Computed values

According to PBEsol, layered perovskite Li₂La₂Ti₃O₁₀ (at 8 gigapascals) has a lattice constant a of 3.815 angstrom, a lattice constant c of 24.82 angstrom, a crystallographic density Dx of 5.472 g/cm3, an average nearest-neighbor distance of 1.949 angstrom, a smallest first-neighbour distance of lanthanum of 2.489 angstrom and a longest La bond length in the first coordination shell of 2.825 angstrom. When Li2La2Ti3O10 (I4/mmm) at ambient pressure is measured, a = 3.83, c = 26.56 Å (powder X-ray diffraction).

According to r2SCAN, hexagonal HfMn₆Ge₆ (space group P6/mmm) has an average DOS within approximately ±0.4 eV of the Fermi level of 0.338 states/eV per atom, a spin polarisation near the Fermi level of 5.65 % and a max. atomic spin moment ms of 2.356 μ_B.

According to GFN1-xTB (tight binding), B8 AlP (biaxially strained by +0.5% in the (0001) plane) has a strain energy Es of 0.332 meV atom⁻¹ and a ⟨σ∥⟩ (tension positive) of 0.636 GPa.

According to r2SCAN, trigonal ordered Cd₀.₅Hg₀.₂₅Zn₀.₂₅Se (space group P3m1) has an electron band mass of 0.06 m_0.

At the PBE level, orthorhombic Si₃Ge₂C₃ (space group Cmm2) (biaxially strained by -0.75% in the (001) plane) shows a volume of 13 A^3/atom.

According to PBEsol, orthorhombic ZrTa₃Si₄ (space group Pmm2) (at 3 gigapascals) (remark: doubtful: the cell's symmetry or starting geometry may have kept it from a lower structure) has a longest Ta bond length in the first coordination shell of 2.947 angstrom and a volume strain εV of -1.840 %.

At the GFN1-xTB (tight binding) level, triclinic ordered Ta₀.₅Nb₀.₅WS₄ (space group P1) (-3% (100) biaxial strain, out-of-plane dimension fixed) (remark: doubtful: the average over energy may be far from the value at the Fermi level itself, and can even change the other way) shows an average DOS within approximately ±0.4 eV of the Fermi level of 0.568 states/eV per atom.

At the PBEsol level, orthorhombic ordered SrZr₀.₅Ti₀.₅O₃ (space group Amm2) shows a relative energy E_rel (reference: P4/mmm structure) of -0.40 meV atom⁻¹.

According to LDA (VWN), CuInTe2 (space group R-3m) has an average DOS within approximately ±0.2 eV of the Fermi level of 0.600 states/eV per atom and an average electron speed at the Fermi level of 6.677 10⁵ m/s.

At the PBEsol level, a sheet of CoTe2 (remark: without LO-TO splitting) shows a highest Γ-point phonon frequency of 209 cm⁻¹.

At the SCAN level, Ga3AlAs4 (space group I-42m) (+3% uniaxial strain along [100]) shows a calculated direct band gap of 0.921 eV. Experiment gives Ga0.75Al0.25As (alloy, F-43m) a band gap of 1.81 eV (film, 300 K, direct, reflectivity).

According to PBE+U, AgMnPO4 (space group P-1) has a formation enthalpy of -2.1 eV per atom.

According to r2SCAN+D3(BJ), rhombohedral ScB₂N₃ (space group R32) has a volume of 11 A^3/atom.

According to PBEsol, monoclinic ordered Ta₀.₅Nb₁.₅Se₃ (space group Pm) (biaxially strained by +2% in the (001) plane) has a calculated bandgap energy of 0.0 eV.

According to WC, Au (space group Fm-3m) has an average DOS within approximately ±0.2 eV of the Fermi level of 0.284 states/eV per atom, an average electron speed at the Fermi level of 13.37 10⁵ m/s, an arithmetic mean of the Voigt and Reuss shear moduli of 23.63 GPa, a Young's modulus E in the Hill approximation of 67.83 GPa, an elastic tensor component C11 of 191.9 GPa and an elastic tensor component C12 of 165.7 GPa. Measurements on it find a shear modulus of 28 GPa (hard), a Young's modulus of 78 GPa (fcc), a C11 of 192.44 GPa (single crystal, 296.5 K) and a C12 of 162.98 GPa (single crystal, 296.5 K).

According to rigid-ion Morse (force field), tetragonal ordered BaZr₀.₅Ti₀.₅O₃ (space group P4/mmm) ([110] axis strained uniaxially by -2%) has a volume of 14 A^3/atom.